Sc₃Pd₂Ni (P4/mmm), -2% uniaxial strain along [110] by r²SCAN+SOC -> DOS near E_F (about ±0.2 eV) 0.585 states/eV per atom, applied uniaxial stress (σ > 0 for tension) -2.393 GPa
anticotunnite lithium oxide, -0.5% uniaxial strain along [010] by HSE06 -> calculated E_gap 7.56 eV [experiment: unstrained Li2O (Fm-3m): band gap = 8.0 eV (single crystal)]
W₃MoS₄Te₄ (P3m1), -1% biaxial strain in the (0001) plane by LDA -> calculated E_gap 0.00 eV
InSb (Cmcm), +1.2% biaxial strain in the (010) plane by r²SCAN-L -> DOS near E_F (about ±0.4 eV) 0.416 states/eV per atom, E_strain 0.926 meV atom⁻¹, ⟨σ_∥⟩ (tension positive) 0.783 GPa
AlBN₂ (R3m), +0.75% shear strain between [1-100] and [0001] by PBEsol -> E_strain 0.169 meV atom⁻¹, tangential stress 0.883 GPa
Y₃CuAl₃Sn₂ (P6̄2m) by r²SCAN -> formation energy per atom -0.63 eV atom⁻¹
titanium ditelluride (TiTe₂) (Fdd2) by r²SCAN -> DOS near E_F (about ±0.4 eV) 0.407 states/eV per atom
Cd₃MgS₃Te (P3m1) by r²SCAN -> hole effective mass m_h* harmonically averaged over directions 0.339 m_e
K₃MgCuBiO₆ (C2) by PBEsol -> magnetic moment per atom 0.08 μ_B/atom
MgMoIr2 (P4/mmm) by r²SCAN -> cell parameter a 2.869 angstrom, length of lattice vector c 7.239 angstrom, mass density 14.06 g/cm3, average nearest-neighbor distance ⟨d_NN⟩ 2.707 angstrom
Ag₂InSnSb₂ (R3m) by WC -> DOS near E_F (about ±0.2 eV) 0.411 states/eV per atom
Mg₃CdZn₄Te₈ (P3m1) by PBEsol -> hole effective mass m_h* harmonically averaged over directions 0.321 m_e, G_VRH 16.28 GPa, Hill-averaged Young's modulus 43.31 GPa, elastic stiffness c11 65.68 GPa, elastic stiffness c12 32.24 GPa
SrLaRh₂N₂ (P4̄m2) by PET-OMat-S (machine-learned potential) (remark: without LO-TO splitting) -> highest-frequency Γ mode without LO–TO splitting 760 cm⁻¹
Ge₈S₃Se₄Te (R3m) by r²SCAN (remark: without LO-TO splitting) -> highest-frequency Γ mode without LO–TO splitting 269 cm⁻¹
LaSiAl3 (I4mm) by HSE06 -> formation energy per atom -0.42 eV atom⁻¹
Hf₃ZrS₂ (P3̄m1) by PET-OMat-S (machine-learned potential) -> G_VRH 65.24 GPa, Hill-averaged Young's modulus 167.9 GPa, elastic stiffness c11 214.9 GPa, elastic stiffness c12 75.69 GPa, elastic stiffness c13 93.06 GPa, elastic stiffness c33 232.5 GPa
VMoSi₃Ge (Cm), +4.5% biaxial strain in the (100) plane by r²SCAN -> lowest optical phonon frequency at Γ (imaginary shown as negative) 150.3 cm⁻¹
α-O (C2/m), at 1.5 GPa by LDA -> magnetic moment per atom 1.00 μ_B/atom
SbF3 (Cmcm) by MS2 -> volume per atom 14.8 Å^3/atom [experiment: SbF3 (Ama2): volume = 16.76 Å³/atom (diffraction)]
Ca3AlN3 (P4/mmm), +1% uniaxial strain along [001] by LDA -> calculated E_gap 0.00 eV
Lu₂Ir₃Ga (R3̄m) by PET-OMat-S (machine-learned potential) -> K_0 172 GPa
In₃Al₃Sb₂As₄ (P3m1), at 3 GPa by HSE06 -> calculated E_g^dir 1.089 eV
MgHfPtZn (F-43m), -0.75% biaxial strain in the (001) plane by PBEsol (remark: without LO-TO splitting) -> highest-frequency Γ mode without LO–TO splitting 276 cm⁻¹
NaZnSO₄F (C2/c) by G0W0+BSE -> binding energy E_bind of the lowest momentum-direct exciton 1.345 eV, BSE refractive index at 589 nm 1.579